{"formula": "Sc2BC2", "sg": "Fmmm, No. 69", "xc": "LAK", "calculated band gap [eV]": 0.0}
{"formula": "scacchite (MnCl2)", "sg": "R-3m", "xc": "LDA (VWN)+U", "remark": "not the ground state", "total magnetic moment per atom [Bohr magnetons per atom]": 1.7}
{"formula": "Ga5InSe4S2", "sg": "Cm, No. 8", "case": "sheet, 1 layer thick", "xc": "LDA", "remark": "doubtful", "ionization energy [eV]": 6.1}
{"formula": "Sb2SeTe2", "sg": "R3m, No. 160", "case": "sheet, 3 ML", "xc": "LDA", "calculated lowest direct bandgap [eV]": 0.168, "measured": "bulk Sb2SeTe2 (alloy, R-3m): band gap = 0.24 eV (300 K, infrared transmission)"}
{"formula": "ordered W0.5Mo0.5O2", "case": "niobium-for-molybdenum substitution in a sheet, 1/6 substitution", "xc": "AM05", "calculated largest energy gap near the Fermi level [eV]": 0.966, "calculated HOMO-LUMO gap [eV]": 0.000}
{"formula": "Al3GaB2As5P", "sg": "Cm, No. 8", "xc": "r2SCAN+rVV10", "remark": "doubtful: it includes the strain energy of another functional's geometry", "enthalpy of mixing ΔH_mix from the Cm end members GaAl3B2P6 and GaAl3B2As6 [meV atom⁻¹]": 19.68}
{"formula": "ordered Hf0.5Ti0.5SnS4", "sg": "C2/m, No. 12", "xc": "r2SCAN", "me* [mₑ]": 0.26}
{"formula": "lanthanum lutetium oxide (LaLuO3)", "sg": "Pnma, No. 62", "case": "(001) slab, film thickness 8.7 Å", "xc": "PBE+D3(BJ)", "CBM depth below vacuum [eV]": 1.7}
{"formula": "wurtzite aluminium nitride (11-20) surface", "case": "film thickness 9.3 Å", "xc": "r2SCAN", "ionization energy [eV]": 6.1, "measured": "AlN (P63mc): ionisation energy = 9.5 eV (air-exposed epitaxial film, unchanged after sputter and anneal, synchrotron ARUPS)"}
{"formula": "cadmium monoxide (CdO)", "case": "(001) film, approximately 12 Å thick, with Sr on the outermost Cd sites", "xc": "revPBE+D3(BJ)", "ionization energy [eV]": 2.8}
{"formula": "ordered Mg0.5Cd0.25Zn0.25O", "sg": "P4mm, No. 99", "xc": "PBE0@PBE", "calculated band gap [eV]": 2.8}
{"formula": "hexagonal lutetium sesquioxide", "case": "lead-for-lutetium substitution, biaxial ε∥ = -1.5% on (0001), doping level 1/12", "xc": "PBEsol", "a-axis length [Å]": 3.510, "c-axis lattice parameter [Å]": 5.889, "average distance from the dopant site to its 7 nearest neighbors [Å]": 2.429, "volumetric strain based on volume per atom [%]": 1.297}
{"formula": "CoNiSi4", "sg": "R-3m", "case": "neutral Ni-on-Si antisite (4-fold site), 24-atom cell, from the pure elements", "xc": "LDA", "defect formation enthalpy ΔHf [eV]": 1.0}
{"formula": "TiHf2C3 (10-10) surface", "sg": "P-3m1, No. 164", "case": "film thickness 5.5 Å", "xc": "LDA", "near-Fermi-level density of states (DOS, window half-width ≈ 0.2 eV) [states/eV per atom]": 0.526}
{"formula": "ordered Cd0.5Zn0.5O", "case": "(11-20) film, approximately 8 Å thick, indexed in the ordered unit cell, with Sn on the outermost Cd sites", "xc": "PBEsol", "CBM depth below vacuum [eV]": 4.1}
{"formula": "Al2InP3 (11-20) surface", "sg": "P3m1, No. 156", "case": "film thickness 5.9 Å", "xc": "PBEsol", "ionization energy [eV]": 5.6}
{"formula": "Ir3Ru7", "sg": "P3m1, No. 156", "xc": "PBE", "remark": "doubtful: it includes the strain energy of another functional's geometry", "heat of formation [eV atom⁻¹]": 0.0}
{"formula": "NaCl-type lanthanum monoarsenide", "case": "strontium-for-lanthanum substitution, 1/27 substitution", "xc": "PBEsol", "remark": "doubtful", "near-Fermi-level density of states (DOS, window half-width ≈ 0.4 eV) [states/eV per atom]": 0.208}
{"formula": "WTaN2", "sg": "Pmm2, No. 25", "case": "bismuth-for-tantalum substitution (site 2 of 2), 1/6 substitution", "xc": "AM05", "remark": "doubtful: it includes the strain energy of another functional's geometry", "substitutional energy [eV]": 6.2}
{"formula": "palladosilicide (dipalladium silicide)", "xc": "PBEsol", "D_calc [g/cc]": 9.616, "mean nearest-neighbour (NN) spacing [Å]": 2.456, "a-axis length [Å]": 6.467, "c-axis lattice parameter [Å]": 3.446, "mean nearest-neighbour (NN) distance of silicon for a coordination number of 9 [Å]": 2.528, "measured": "density = 9.589 g/cm³ (Fe2P type, X-ray density), a = 6.493 Å (Fe2P type)"}
{"formula": "NbZrHfGeO8", "sg": "P222, No. 16", "xc": "PBE", "D_calc [g/cc]": 7.203, "mean nearest-neighbour (NN) spacing [Å]": 1.941, "a-axis length [Å]": 4.977, "lattice parameter b [Å]": 5.089, "c-axis lattice parameter [Å]": 5.126, "mean nearest-neighbour (NN) distance of niobium for a coordination number of 4 [Å]": 2.006}
{"formula": "Zr2CSn MAX phase", "sg": "P63/mmc", "case": "neutral C vacancy, 32-atom cell", "xc": "PBEsol", "near-Fermi-level density of states (DOS, window half-width ≈ 0.4 eV) [states/eV per atom]": 0.449}
{"formula": "Ga3TeSeS", "case": "sheet", "xc": "HSE06", "remark": "doubtful: the run may have ended in a false, metastable or unconverged electronic or spin state", "CBM depth below vacuum [eV]": 3.7}
{"formula": "SnGeS3", "sg": "P21/c, No. 14", "case": "sheet, 1 layer thick", "xc": "rev-vdW-DF2", "cleavage energy [J m⁻²]": 0.4}